DFT results

PBEsol run on Ba2HfOS3 [Immm] finished: energy of formation = -2.37 eV per atom
PBEsol run on CuAsSe4 [I-4] finished: energy of formation = 0.15 eV per atom
GAM run on MgCd4Zn3S8 [P3m1], uniaxially strained by +1.6% along [0001], zero transverse strain finished: computed smallest direct gap = 1.666 eV
HSE06+D3 run on C10H12N2O4 [P-1] finished: volume = 8.7 Å³ per atom [expt.: volume 9.23 Å³/atom (294 K, diffraction)]
PBEsol run on MoNi3Si5 [P3m1] finished: energy of formation = -0.36 eV per atom
PBEsol run on Cu2CdTiSe4 [Pmm2] finished: energy relative to the I-42m order = 32.94 meV/atom
LDA run on Sc3CoIn2 [P4/mmm] finished: net moment = 0.00 μB per atom
vdW-DF-C09 run on Ba2ZnO3 [P-3m1] finished: hole mass (harmonic mean over directions) = 0.947 m_e